Within WC, Pd5Ag3 [#65] (+1.6% axial strain along [010] at fixed cross-section) is found to have a density of states within about 0.2 eV of the Fermi energy of 0.848 states/eV per atom.
Within r2SCAN meta-GGA, HfRhBi [#216] is found to have an E_form of -0.7 eV atom⁻¹.
Within SevenNet-0 (machine-learned potential), TiV2RuN2 [#44] is found to have an E_form of -0.8 eV atom⁻¹.
Within r2SCAN meta-GGA, TiAg [#123] is found to have a density of states within about 0.2 eV of the Fermi energy of 1.269 states/eV per atom and an average Fermi velocity of 3.771 10⁵ m/s.
WTiSi [Pmmn] was studied in r2SCAN meta-GGA, where its density of states within about 0.2 eV of the Fermi energy equals 0.492 states/eV per atom, its polarization-averaged intraband plasma energy equals 3.382 eV and its ρ × λ (directional average) equals 16.88 10⁻¹⁶ Ω m².
Within DFT (PBEsol), BeO [#176] (under 4.5 GPa) is found to have a lowest q = 0 optical phonon frequency ν_opt (minus sign if imaginary) of 234.0 cm⁻¹, a directionally averaged lattice thermal conductivity κ_L at 300 K of 99.20 W m⁻¹ K⁻¹, a lattice thermal conductivity κ_⊥ (normal to c) at 300 K of 65.08 W m⁻¹ K⁻¹, a c-axis κ_lat at 300 K of 167.4 W m⁻¹ K⁻¹ and a direction-averaged lattice contribution to the thermal conductivity at 300 K with every element isotopically pure of 99.55 W m⁻¹ K⁻¹. In experiments on BeO (P63mc) at ambient pressure, the thermal conductivity is 250 W/(m K) (substrate). In experiments on BeO (bromellite, P63mc) at ambient pressure, the thermal conductivity is 370 W/(m K) (in the basal plane). In experiments on BeO (wurtzite, P63mc) at ambient pressure, the thermal conductivity is 250 W/(m K) (ceramic).
Pb3SnSeTe3 [#123] ((001)-plane biaxial strain: +3%, cell clamped out of plane) was studied in HISS+SOC, where its theoretical minimum direct energy gap equals 0.312 eV, its E(ε) − E(0) equals 21.77 meV per atom and its average of the two in-plane principal stresses (tension taken as positive) equals 3.247 GPa.
Within HSE06 hybrid DFT, Mg2In3GaO8 [#166] ((11-20)-plane biaxial strain: -1.2%) is found to have a theoretical minimum direct energy gap of 3.709 eV.
GeV3C3Sn [#38] was studied in DFT (PBEsol), where its Debye temperature from elastic wave velocities equals 305.7 K.
Within SCAN+rVV10, polar orthorhombic HfO2 [#29] is found to have a volume of 11 Å³/atom. As measured, HfO2 (P21/c) has a volume of 11.53 Å³/atom (diffraction).
ScZrRu2 [#225] was studied in PET-OMAD-S (machine-learned potential), where its Hill-averaged shear modulus G_H equals 69.30 GPa, its VRH-averaged elastic modulus E equals 182.0 GPa, its elastic stiffness constant C11 equals 304.1 GPa, its elastic stiffness constant C12 equals 91.60 GPa, its elastic stiffness constant C44 equals 51.72 GPa and its VRH Poisson's ratio equals 0.313.
Within AM05, Ta2CoIr3 [R-3m] is found to have an E_form of -0.3 eV atom⁻¹.
Within HLE16, Zn4SSe3 [#156] ((0001)-plane biaxial strain: -1.5%) is found to have a theoretical minimum direct energy gap of 2.760 eV.
YNiP2 [#119] was studied in r2SCAN meta-GGA, where its E_form equals -1.2 eV atom⁻¹.
Ag2P2O7 [#12] was studied in N12, where its density of states within about 0.4 eV of the Fermi energy equals 0.323 states/eV per atom.
Zr2CrMn2Fe [C2/m] was studied in SevenNet-0 (machine-learned potential), where its volume equals 15 Å³/atom.